DFT results

[r²SCAN] Sc5InAlN7 (Cm), -1.6% biaxial strain in the (001) plane: d_max from Al to its first coordination shell = 2.148 Å, out-of-plane strain normal to (001) = 0.800 %
[PBE] hafnium nitride (HfN) (P63/mmc): V/N = 11.6 A^3/atom [experiment: HfN (Fm-3m): volume 11.53 Å³/atom (diffraction)]
[PBE] Ga4PAsSb2 (Pm), -1.2% [100] uniaxial strain: V/N = 25.8 A^3/atom
[PET-OMAD-S (machine-learned potential)] zirconium niobium molybdenum nitride (ZrNb2MoN4) (P-3m1): wavenumber of the lowest-lying optical phonon at the Brillouin zone centre (negative if imaginary) = 116.1 cm-1